DFT results

monoclinic Pb₆SSe₅ (C2/m), at 2 GPa; PBE; d_max from S to its first coordination shell: 3.000 Å; relative volume change: -3.768 %
rhombohedral GaInO₃ (R32), +2% biaxial strain in the (0001) plane; HSE06@PBE; theoretical minimum vertical band gap: 3.184 eV; vs experiment: unstrained GaInO3 (β-Ga2O3 type, C2/m): band gap 3.3 eV (approximate)
Cu3Au-type Ni₃Pt; PBE; Debye temperature (elastic): 387.9 K
rhombohedral MoSTe (R3m), at 4 GPa; PET-OMAD-S+D3(BJ) (machine-learned potential); wavenumber of the lowest-lying optical phonon at the Brillouin zone centre (negative if imaginary): 149.2 cm^-1
cubic nickel (Fm-3m); PBE; V/N: 10.9 Å3/atom; vs experiment: volume 10.94 Å³/atom (diffraction)
ZrSSe, sheet; HSE06; conduction band minimum below the vacuum level: 5.17 eV
MnZn4S5 (P3m1), +4.5% shear strain between [0001] and [1-100]; LDA; magnetization M: 0.50 μB per atom
tetragonal MoCSi (I4mm), -1.6% biaxial strain in the (001) plane; PBEsol; ε_⊥ (normal to the (001) plane): 1.004 %
Ruddlesden-Popper CoLa₂O₄ (I4/mmm), +2% biaxial strain in the (110) plane; PBE; DOS within ~0.2 eV of E_F: 0.408 states/eV per atom; spin polarization P close to the Fermi level: -62.08 %; max. atomic spin moment m_s: 1.487 μ_B; strain energy: 6.701 meV atom⁻¹; mean in-plane normal stress in the tension-positive convention: 4.038 GPa; vs experiment: unstrained CoLa2O4 (Cmce): ordered moment 2.9 μB (for Co)
rhombohedral TlCuF₄ (R-3m); revTPSS; magnetization M: 0.08 μB per atom
trigonal In₃As₂Sb (P3m1); r2SCAN; E_f: -0.32 eV/atom
cubic elemental iron (Fm-3m); PBE; V/N: 10.3 Å3/atom; vs experiment: Fe (Im-3m): volume 11.70 Å³/atom (8 K, diffraction)
tetragonal SnPbCs₂Br₆ (P4/mmm), P4/mmm order with 67% unlike pairs; PBEsol; relative energy vs. Fm-3m ordering: 0.281 meV atom⁻¹
trigonal MoTaS₂Se₂ (P3m1); vdW-DF-cx (remark: doubtful: it includes the strain energy of another functional's geometry); E_f: -0.93 eV/atom
hexagonal Pb₃CuZr₅ (P6₃/mcm), at 1 GPa; MACE-MPA-0 (machine-learned potential); V/N: 22.1 Å3/atom
tetragonal GeSc₂Te₄ (I-4m2); PBE; theoretical density: 5.461 g/cm^3; average nearest-neighbor distance ⟨d_NN⟩: 2.911 Å; unit cell dimension a: 5.910 Å; c-axis lattice parameter: 11.71 Å; mean Sc-site bond distance (CN = 6): 2.938 Å